Calculated properties

Compound, Space group, Case, expt., Theory, Remark, Result
Na3Ba3AsSb2, P-62m, -, -, BEEF-vdW, -, m_h* (harmonic average over directions) 0.281 mₑ
Sc3InAl2N6, Cm, "neutral Al-on-Sc antisite (Al_Sc) (site 3 of 3), supercell of 36 atoms", -, HSE, -, calculated largest E_g near the Fermi energy 2.637 eV; calculated ε(lowest unoccupied) − ε(highest occupied) 2.637 eV
pyrite-type palladium pernitride, -, "Hf-on-Pd substitution (Hf_Pd), 1 of 8 replaced", -, GGA-PBEsol, -, calculated ε(lowest unoccupied) − ε(highest occupied) 0.000 eV
Zr8Au, I4/mmm, "(101)-oriented surface, 11.6 Å thick", -, HISS, -, calculated band gap 0.00 eV
UCu2P2, P-3m1, -, -, HSE, -, magnetic moment 0.40 Bohr magnetons per atom
Rb2CdSbH, P2_1/m, -, -, HSE, -, calculated lowest direct bandgap 2.088 eV
BaPt2Zn2, I4/mmm, "(100)-oriented surface, 8.6 Å thick", -, r²SCAN, -, surface energy per unit area 0.98 J m⁻²
Ta3Cu2Al3, P3m1, "(11-20)-oriented surface, 6.5 Å thick", -, HSE, -, electronic density of states near the Fermi level (within about 0.2 eV) 0.392 states/eV per atom
IrIn6, P4/mmm, -, -, HSE, -, electronic density of states near the Fermi level (within about 0.4 eV) 0.389 states/eV per atom
Rb2IrO2F4, C2/m, "(110) surface, 20.7 Å film", -, DFT-LDA, -, electronic density of states near the Fermi level (within about 0.2 eV) 0.563 states/eV per atom; spin polarization near E_F 96.64 %; maximum site-projected spin moment 0.398 Bohr magnetons
Ca5Mg4Y, P4/mmm, "(101)-oriented surface, 7.6 Å thick", -, GGA-PBEsol, -, electronic density of states near the Fermi level (within about 0.2 eV) 1.311 states/eV per atom
Sc3Ru2Co, C2/m, "Mo-on-Ru substitution (Mo_Ru), 1 of 8 replaced", -, GGA-PBEsol, -, electronic density of states near the Fermi level (within about 0.4 eV) 0.728 states/eV per atom
WTi2C2Si, P3m1, "neutral Si-on-W antisite (Si_W) (3-fold site), 48-atom cell, μ_i = μ_i(pure element)", -, PET-OMAD-S (machine-learned potential), -, E_form 1.68 eV
MgCd2Se2Te, P3m1, -, -, rMS-RPBEl, -, calculated band gap 0.77 eV
In2AlN3, P-3m1, "(10-10)-oriented surface, 5.4 Å thick", -, r²SCAN, -, surface energy per unit area 2.20 J m⁻²
ZnAl, P4/nmm, -, -, r²SCAN, -, cell length a 2.804 angstrom; lattice constant c 7.720 angstrom
Nb2RhCo, P4/mmm, "neutral Nb-on-Co antisite (Nb_Co), 32-atom cell, μ_i = μ_i(pure element)", -, r²SCAN, doubtful, E_form 0.65 eV
K3Cu3P2, R-3m, -, "a = 5.72, c = 19.93 Å (diffraction)", r²SCAN, -, cell length a 5.673 angstrom; lattice constant c 19.93 angstrom
YCu2Ga2, P4/nmm, "(100)-oriented surface, 4.0 Å thick", -, GGA-PBEsol, -, electronic density of states near the Fermi level (within about 0.2 eV) 0.727 states/eV per atom
In5Bi2Te, Fmm2, "neutral Bi-on-Te antisite (Bi_Te), supercell of 32 atoms", -, r²SCAN+D3(BJ), -, electronic density of states near the Fermi level (within about 0.4 eV) 0.403 states/eV per atom
Sc2SnO2, I4/mmm, -, -, GGA-PBEsol, -, electronic density of states near the Fermi level (within about 0.4 eV) 0.164 states/eV per atom
AlGa3S4Se2, Cm, -, -, GGA-PBEsol, -, mean atomic volume 24.5 Å3/atom
Ti2MoPd, Fm-3m, "(110)-oriented surface, 4.4 Å thick", -, EV93, -, electronic density of states near the Fermi level (within about 0.2 eV) 0.804 states/eV per atom
TlNiO3, Pnma, -, -, HISS, -, calculated band gap 0.00 eV